Computed values

r²SCAN predicts that a neutral titanium monovacancy (V_Ti) in ordered Zr0.25Ti0.75N in Pm-3m (32-site supercell) has an avg. 1NN radial relaxation around the defect (+ outward, − inward) of 0.097 Å and a max. displacement of host atoms of 0.115 Å.
PBE predicts that a (100)-oriented surface of monoclinic gallium sesquioxide (film 12.1 angstroms in thickness) has a surface formation energy of 0.46 J m-2.
PBE predicts that a (110)-oriented surface of MoNiSi in F-43m (film 9.9 angstroms in thickness) has a net magnetic moment μ of 0.31 Bohr magnetons per atom.
PBE gives La4N2S3 in Pnnm a cell length a of 6.802 Å, a b of 15.60 Å, a cell length c of 4.084 Å, a calculated density of 5.210 g cm⁻³, a mean NN distance of 2.577 Å and a smallest interatomic separation of 2.361 Å. Experiment gives it a = 6.42, b = 15.814, c = 4.099 Å (single crystal, single-crystal X-ray diffraction, on the paper's own axes).
PBEsol predicts that K4AgAuP2 in C2/m has a G_VRH of 12.58 GPa, an aggregate Young's modulus Y (VRH) of 32.41 GPa, a maximum zone-centre phonon frequency ω_max of the modelled cell of 310.1 1/cm, an enthalpy of mixing ΔH_mix from the Cmcm end members K2AuP and K2AgP of -2.963 meV atom⁻¹, an isotropic Poisson ratio (VRH) of 0.289 and a polycrystalline longitudinal sound velocity of 3.260 km/s.
PBE gives a (110)-oriented surface of C2TaTi in P4/mmm (film 6.6 angstroms in thickness) a mean NN distance of 2.147 Å, a separation of the film's two opposite outermost atomic planes of 4.522 Å and a smallest interatomic separation of 2.084 Å.
PBE predicts that a (110)-oriented surface of GeNiSi in F-43m (film 7.9 angstroms in thickness) has a mean NN distance of 2.381 Å, a separation of the film's two opposite outermost atomic planes of 6.169 Å and a smallest interatomic separation of 2.304 Å.
PET-MAD-S 1.6 (machine-learned potential) gives GaB3P4 in P-43m a polycrystalline longitudinal sound velocity of 9.162 km/s, a polycrystalline transverse sound velocity of 5.692 km/s and an elastic Debye temperature θD of 782.6 K.
HSE06@PBE predicts that a freestanding sheet of ordered HgSbSe2.5S0.5 has a calculated electronic band gap of 1.39 eV.
LDA gives Co3GeSi2Ti3 in P-62m (remark: doubtful: it includes the strain energy of another functional's geometry) an enthalpy of formation of -0.81 eV per atom.
PBEsol predicts that ordered Cd0.75Zn0.125Hg0.125Se in P1 has an electron effective mass m* of 0.04 m_0.
HSE06@PBE predicts that hafnium germanate (HfGeO4) in I-4m2 has a calculated minimum vertical band gap of 5.103 eV.
SevenNet-0 (machine-learned potential) predicts that neutral antisite tellurium on the antimony sublattice (Te_Sb) in a sheet of SbScSeTe2 (35-atom supercell, referenced to the pure elements) (remark: doubtful) has a formation enthalpy of 0.72 eV.
PBEsol predicts that L10 FeNi in P4/mmm has a net magnetic moment μ of 1.62 Bohr magnetons per atom. Experiment gives Fe0.5Ni0.5 (alloy, Fm-3m) a saturation moment per atom of 1.69 μB (experimental value quoted from Swartzendruber et al.).
PBEsol gives HfMoN2 in P-6 an electronic DOS in a window of about ±0.4 eV centered on the Fermi energy of 0.193 states/eV per atom.
PBEsol predicts that a neutral antimony monovacancy (V_Sb) in AlAs2BiGa2InSb in Pm (32-site supercell) has an avg. 1NN radial relaxation around the defect (+ outward, − inward) of -0.251 Å and a max. displacement of host atoms of 1.428 Å.
PBE predicts that O6Pb2SnTi in Amm2 has a direction-averaged optical dielectric constant of 6.256.
PET-OMAD-S (machine-learned potential) gives a (100)-oriented surface of BrCu3I2 in Imm2 (film 4.2 angstroms in thickness) a surface formation energy of 0.15 J m-2.
PBE gives Mg2CdZnO4 in Cm a volume of 13.3 A^3/atom.
SCAN gives a nickel-for-copper substitution (Ni_Cu) in Cu2Te2Tl in I4/mmm (substitution level 1/10) an electronic DOS in a window of about ±0.4 eV centered on the Fermi energy of 0.337 states/eV per atom.
LDA gives 1T-TiSe2 in P-3m1 an electronic DOS in a window of about ±0.2 eV centered on the Fermi energy of 0.322 states/eV per atom and a Fermi-surface average of vF of 4.517 10⁵ m/s.
PBE predicts that a (11-20)-oriented surface of CoRh in P-6m2 (film 5.2 angstroms in thickness) has an electronic DOS in a window of about ±0.2 eV centered on the Fermi energy of 1.310 states/eV per atom, a DOS spin polarization near EF of -50.30 % and a largest atomic spin magnetic moment of 2.089 μB.
MS2 predicts that a sheet of VCrBr5Cl (remark: doubtful: it includes the strain energy of another functional's geometry) has an enthalpy of formation of -1.19 eV per atom.
PBEsol gives a (11-20)-oriented surface of Ge3SSeTe in P3m1 (film 9.9 angstroms in thickness) (remark: doubtful: the cells may differ in a second way, such as a distortion that only some of them made, so their differences needn't come from the stated change) a surface formation energy of 0.36 J m-2.
LDA gives a bismuth-for-germanium substitution (Bi_Ge) in CGeSi2 in P-4m2 (12.5% Bi doping) an electronic DOS in a window of about ±0.4 eV centered on the Fermi energy of 0.155 states/eV per atom.
LDA predicts that MgO3Zn2 in P3m1 has a calculated minimum vertical band gap of 1.300 eV. Measurements on MgO3Zn2 (alloy, P63mc) find a band gap of 3.99 eV (film, optical transmission).
PBEsol+D3 predicts that AlAsGa2P2 in P3m1 has a harmonic average of the effective mass of holes over crystal directions of 0.179 m_0.
PBE gives a film with its surfaces parallel to the (101) planes of GaMn (approx. thickness: 9 Å, orientation: {111} (parent cubic basis), substitution: Hg for outermost Ga) a mean NN distance of 2.641 Å, a vertical distance between the top and bottom atoms of 8.076 Å and a nearest-neighbor distance between a substituted site and the rest of the film of 2.765 Å.
PBEsol gives Ag3CuI4 in P-43m (remark: doubtful) a direction-averaged optical dielectric constant of 5.939.
PBE predicts that ordered MgAl0.75In0.25 in R-3m (remark: doubtful: it includes the strain energy of another functional's geometry) has an enthalpy of mixing ΔH_mix from the R-3m end members MgAl and MgIn of 21.03 meV atom⁻¹.
PBE+D3(BJ) predicts that the neutral lithium interstitial (Li_i) in ordered In0.25Ga0.75Se0.5S0.5 in P3m1 (32-site supercell) has a max. displacement of host atoms of 0.262 Å.
PBEsol gives the neutral hydrogen interstitial (H_i) in AgBaBi in P6_3/mmc (24-atom supercell, referenced to the pure elements) a formation enthalpy of 0.37 eV.